DFT results

Crystal; Symmetry; System; Theory; Result; experimental value
HgTe; F-43m; -; r²SCAN+rVV10; cell volume per atom 35 A^3/atom; volume = 33.85 Å³/atom (diffraction)
Ag7Ir; Fm-3m, #225; -1.5% biaxial strain in the (001) plane; r2SCAN; "mean density of states in a window of roughly ±0.2 eV centred on EF 0.355 states/eV per atom; total energy per atom referenced to zero strain 2.683 meV per atom; average in-plane stress (σxx + σyy)/2 (tensile > 0) -1.741 GPa"; -
C2NbTa; Pmmn, #59; -; HSE06; mean density of states in a window of roughly ±0.2 eV centred on EF 0.258 states/eV per atom; -
AgI6LaNa2; R3, #146; on the lattice of KNa2LaI6; HSE06; calculated energy gap 4.2 eV; -